Calculated properties

- CTe2 in R-3c, No. 167: HSE06+D3(BJ) (remark: without LO-TO splitting) highest Γ-point phonon frequency 1156 cm^-1
- LaYMn2Co2Sb4 in C222, No. 21: MACE-MPA-0 (machine-learned potential) (remark: doubtful: it relaxed to a cell whose proportions differ from the given one's by over 8%; without LO-TO splitting) highest Γ-point phonon frequency 238 cm^-1
- cadmium tin sulfide Cd3SnS4 in P4/mmm, No. 123: HSE06 (remark: without LO-TO splitting) highest Γ-point phonon frequency 259 cm^-1
- L12 VPt3: HISS (remark: without LO-TO splitting) highest Γ-point phonon frequency 214 cm^-1
- B19 WIr, under biaxial strain of +1.6% in the (001) plane, other dimensions fixed: HSE06 (remark: without LO-TO splitting) highest Γ-point phonon frequency 178 cm^-1
- In3Ga2P4As in Imm2, No. 44, (001) plane strained biaxially by -1%: HSE06 (remark: without LO-TO splitting) highest Γ-point phonon frequency 362 cm^-1
- rock-salt ZrC in Fm-3m, No. 225: PBEsol (remark: without LO-TO splitting) highest Γ-point phonon frequency 444 cm^-1; vs experimental value: zone-centre TO phonon = 13 THz, or 434 cm⁻¹ (zone-centre optical mode, TO and LO not distinguished)
- gamma′-Ni3Al in Pm-3m, No. 221, (001) plane strained biaxially by +0.8%: PBEsol (remark: without LO-TO splitting) highest Γ-point phonon frequency 342 cm^-1
- MgCdSi2As4 in I-4, -1.2% uniaxial strain along [110]: r2SCAN (remark: without LO-TO splitting) highest Γ-point phonon frequency 392 cm^-1
- calcium tungsten sulfide Ca2WS5 in C2, No. 5: PBEsol (remark: without LO-TO splitting) highest Γ-point phonon frequency 465 cm^-1
- Ca3SSe2 in P-3m1, No. 164: PBEsol (remark: without LO-TO splitting) highest Γ-point phonon frequency 285 cm^-1
- chalcopyrite CuGaSe2, uniaxially strained by +1.6% along [100]: LDA (remark: without LO-TO splitting) highest Γ-point phonon frequency 250 cm^-1; vs experimental value: unstrained CuGaSe2 (chalcopyrite, I-42d): highest zone-centre phonon = 273 cm⁻¹ (single crystal, E mode, Raman)
- ZrGeTe in P4/nmm: HSE06 (remark: without LO-TO splitting) highest Γ-point phonon frequency 245 cm^-1
- Al3PAsSb in P3m1, No. 156: r2SCAN (remark: without LO-TO splitting) highest Γ-point phonon frequency 433 cm^-1
- SrNi2Si2N in I4/mmm, No. 139: HSE06 (remark: without LO-TO splitting) highest Γ-point phonon frequency 947 cm^-1
- MgScRhSn intermetallic in F-43m, No. 216: PBEsol (remark: without LO-TO splitting) highest Γ-point phonon frequency 255 cm^-1
- zinc lead fluoride ZnPbF6 in R-3, No. 148, uniaxially strained by +1% along [1-100]: PBE0+SOC (remark: without LO-TO splitting) highest Γ-point phonon frequency 586 cm^-1
- aluminum niobium oxide AlNbO4 in Pnc2, No. 30, uniaxially strained by +1.6% along [100]: r2SCAN (remark: without LO-TO splitting) highest Γ-point phonon frequency 877 cm^-1
- cesium lithium indium chloride Cs2LiInCl6 in P-3m1, No. 164, uniaxially strained by +1.5% along [1-100]: PBEsol (remark: without LO-TO splitting) highest Γ-point phonon frequency 341 cm^-1; vs experimental value: unstrained Cs2LiInCl6 (R-3m): highest zone-centre phonon = 321 cm⁻¹ (powder, Raman)
- In4N2PAs in Pm: PBEsol (remark: without LO-TO splitting) highest Γ-point phonon frequency 490 cm^-1
- TiNbAu in P4/nmm, +1.6% uniaxial strain along [100]: MACE-MPA-0 (machine-learned potential) (remark: without LO-TO splitting) highest Γ-point phonon frequency 226 cm^-1
- calcium zinc oxide CaZn3O4 in R-3m, No. 166: PET-OMat-S (machine-learned potential) (remark: without LO-TO splitting) highest Γ-point phonon frequency 517 cm^-1
- yttrium scandium indium nitride YScIn2N4 in P4mm, No. 99, under biaxial strain of +2% in the (001) plane, other dimensions fixed: SevenNet-l3i5+D3(BJ) (machine-learned potential) (remark: without LO-TO splitting) highest Γ-point phonon frequency 595 cm^-1
- A15 Ta3Au, uniaxially strained by +0.5% along [001]: HSE06 (remark: without LO-TO splitting) highest Γ-point phonon frequency 251 cm^-1